Crystal  Space group  Case  Method  Remark  Result  experimental value
InAgTe2  P-421m  +1.5% biaxial strain in the (100) plane  DFT (PBE)  -  volume per atom 30.2 Å³/atom  unstrained InAgTe2 (I-42d): volume 33.02 Å³/atom (diffraction)
Ba$_{2}$ZrPbO$_{6}$  P4/mmm  -  DFT (r2SCAN)  -  volume per atom 15.4 Å³/atom  -
MgSnN2  P3m1  -  PET-OMat-S (machine-learned potential)  without LO-TO splitting  highest Γ-point phonon frequency 629 1/cm  -
cubic BaPbO$_{3}$  -  -  AM05  -  volume per atom 16.3 Å³/atom  BaPbO3 (C2/m): volume 15.47 Å³/atom (diffraction)
BN  F-43m  -  DFT (PBEsol)  without LO-TO splitting  highest Γ-point phonon frequency 1049 1/cm  highest zone-centre phonon 1056 cm⁻¹ (zinc blende (cubic), Raman scattering)
Ag$_{3}$VO$_{4}$  C2/c  biaxial ε$_{∥}$ = -2.25%, (001) plane  DFT (PBEsol)  doubtful  ε(0) 12.2  unstrained Ag3VO4 (C2/c): static permittivity 13 (polycrystal, 92% dense, 298 K, AC impedance spectroscopy)
ZrC  P63mc  -  MS2  doubtful  average DOS within approximately ±0.2 eV of the Fermi level 0.058 states/eV per atom  -
MoReS$_{2}$Se$_{2}$  -  2D form, uniaxial strain of +1.5% in the sheet plane, transverse to the shortest primitive vector  PET-MAD-S 1.6 (machine-learned potential)  -  strain energy 1.219 meV atom⁻¹; uniaxial stress (tension positive) 0.861 N/m  -
Cs$_{2}$SnBr$_{6}$  Fm-3m  -  PW91  -  volume per atom 39.3 Å³/atom  -
ZrBr4  P2/c  +3% biaxial strain in the (001) plane, other dimensions held  r²SCAN+D3(BJ)  -  strain energy 3.305 meV atom⁻¹; average in-plane stress (σ$_{xx}$ + σ$_{yy}$)/2 (tensile > 0) 0.534 GPa  -
Ta$_{3}$W$_{2}$C$_{5}$  I4/mmm  +1.6% equibiaxial strain in (001), other strain components zero  DFT (PBE)  -  calculated bandgap 0.00 eV  -
Sn₄SSeTe₆  No. 6  on the lattice of Mo4SSeTe6  r²SCAN+rVV10  -  average DOS within approximately ±0.4 eV of the Fermi level 0.503 states/eV per atom  -
Al3PAs2  I-4m2  +2.25% uniaxial strain along [100]  DFT (LDA)  without LO-TO splitting  highest Γ-point phonon frequency 420 1/cm  -
SrBiSbO$_{6}$  P312  -  DFT (PBE)  -  conduction-band effective mass 0.44 m0  -
W2Mo2S5Se3  Cm  +6.75% shear strain between [001] and [010]  GFN1-xTB (tight binding)  -  harmonic mean of the directional hole effective masses 1.028 m0; strain energy 17.39 meV atom⁻¹; shear stress component 4.581 GPa  -
Al$_{3}$P$_{2}$As  Imm2  -  DFT (PBE)  -  longitudinal wave velocity of the polycrystalline aggregate 7.048 km s⁻¹; transverse sound velocity v$_{t}$ of the polycrystalline aggregate 4.072 km s⁻¹; Debye temperature derived from elastic moduli 482.0 K  -
W$_{3}$Nb$_{2}$  C2/m  with the lattice vectors of W$_{3}$Mo$_{2}$  DFT (PBEsol)  -  mean nearest-neighbour distance 2.712 Å; mean bond length between the Nb site and its 8 nearest neighbours 2.726 Å  -
InB2As3  P-6m2  -  r²SCAN+D4  -  average DOS within approximately ±0.4 eV of the Fermi level 0.278 states/eV per atom  -
GeSc$_{2}$Se$_{4}$  I-4m2  -  PET-OMat-S (machine-learned potential)  -  volume per atom 23.9 Å³/atom  -
CuScCl$_{4}$  Cmmm  under 6 GPa pressure  DFT (PBEsol)  -  lattice parameter a 7.902 Å; unit-cell edge length b 8.210 Å; lattice parameter c 3.561 Å; crystal density 3.598 g cm⁻³; mean nearest-neighbour distance 2.387 Å; mean bond length between the Sc site and its 6 nearest neighbours 2.434 Å  -
Ba2HfZrO6  P4/mmm  -0.5% uniaxial strain along [110]  SevenNet-0 (machine-learned potential)  -  volume per atom 15.1 Å³/atom  -
Mo$_{4}$S$_{4}$SeTe$_{3}$  Pm  biaxial ε$_{∥}$ = +1%, (001) plane  r²SCAN+D3(BJ)  -  harmonic mean of the directional hole effective masses 1.061 m0; strain energy 2.709 meV atom⁻¹; average in-plane stress (σ$_{xx}$ + σ$_{yy}$)/2 (tensile > 0) 2.093 GPa  -
zinc-blende InAs  -  shear strain of +6.75% between the [001] and [110] directions  PBE+D3(BJ)  -  strain energy 13.78 meV atom⁻¹; shear stress component 2.295 GPa  -
BiRuFe2O6  R3  -  PW91  -  magnetic moment per atom 0.10 μ_B/atom  -